Calculated properties

LaAg<sub>3</sub>Sb<sub>2</sub>(10-10) slab [P-3m1], 4.0 Å slab by HSE06 hybrid DFT (remark: doubtful) => work function Φ 4.0 eV
Rb<sub>3</sub>ZnH<sub>5</sub> [I4/mcm], antimony incorporated on the zinc sublattice (SbZn), site fraction 1/4 by AM05 => cell spin magnetic moment 1.002 μB, maximum local spin moment 0.192 μB
NbW2Mo [Fm-3m] by DFT-LDA => density of electronic states g(E) within roughly 0.4 eV on either side of the Fermi level 0.430 states/eV per atom, Hill-averaged shear modulus G<sub>H</sub> 123.9 GPa, Young's modulus (Voigt–Reuss–Hill average) 325.8 GPa, elastic constant C<sub>11</sub> 501.0 GPa, elastic constant C<sub>12</sub> 190.3 GPa, elastic constant C<sub>44</sub> 106.4 GPa
Fr2AgInCl6 [Fm-3m], O substituting for Cl, 1 in 24 by DFT (PBEsol) => ΔE<sub>sub</sub> 2.1 eV
Ca2Al2O5 [Fmmm], Pb substituting for Al (4-fold site), 1 in 8 by HSE06 hybrid DFT => unit-cell parameter a 7.510 Å, length of lattice vector b 7.593 Å, length of lattice vector c 14.76 Å, mean dopant–neighbour distance over the 4 closest atoms 2.161 Å, relative variation of the volume per atom 2.693 %
MnPtRhPd<sub>6</sub> [Cm] by HSE06 hybrid DFT (remark: not the ground state) => density of electronic states g(E) within roughly 0.4 eV on either side of the Fermi level 0.470 states/eV per atom, spin polarisation in the vicinity of the Fermi level -47.69 %, maximum local spin moment 4.371 μB
TiNi<sub>3</sub>Si<sub>8</sub> [R-3m], germanium incorporated on the silicon sublattice (GeSi) (site 1 of 4), 12.5% Ge substitution by LAK => density of electronic states g(E) within roughly 0.4 eV on either side of the Fermi level 0.363 states/eV per atom
YSc2In3Te6 [C2/m] by DFT (PBEsol) => E<sub>f</sub> -0.9 eV atom⁻¹
Ti<sub>5</sub>Te<sub>4</sub>(110) slab [I4/m], 21.4 Å slab by r2SCAN meta-GGA => density of electronic states g(E) within roughly 0.2 eV on either side of the Fermi level 0.732 states/eV per atom
BaCu2O2 [I41/amd], Cs substituting for Ba, 1 in 6 by r2SCAN meta-GGA => unit-cell parameter a 5.802 Å, length of lattice vector c 10.04 Å, mean dopant–neighbour distance over the 6 closest atoms 3.086 Å, relative variation of the volume per atom 2.526 %
bismuth tungstate (Bi<sub>2</sub>WO<sub>6</sub>) [C2/m] by r2SCAN meta-GGA => average volume per atom 14 A^3/atom [lab value: volume 14.40 Å³/atom (diffraction)]
ytterbium oxybromide (YbOBr) [P4/nmm], two-dimensional (2D) nanosheet, 2L by r²SCAN+D3(BJ) => energy of cleavage 0.3 J m⁻²
MnAs2F12 [P-1], sheet, 1 layer by LDA+U => magnetization M 0.3 μB per atom
Cu<sub>2</sub>CoSiO<sub>5</sub> [C2/m] by HSE06 hybrid DFT (remark: doubtful: the run may have ended in a false, metastable or unconverged electronic or spin state) => calculated maximum gap around the Fermi energy 3.277 eV, calculated electronic gap between occupied and empty levels 3.277 eV
Mg<sub>3</sub>Cd<sub>2</sub>ZnTe<sub>6</sub> [P-4m2], antimony incorporated on the tellurium sublattice (SbTe) (site 2 of 3), site fraction 1/24 by DFT-LDA (remark: doubtful) => cell spin magnetic moment 0.989 μB, maximum local spin moment 0.434 μB
HfCoAs [Pnma], (001) surface, 10.7 Å film by r2SCAN meta-GGA => work function Φ 3.8 eV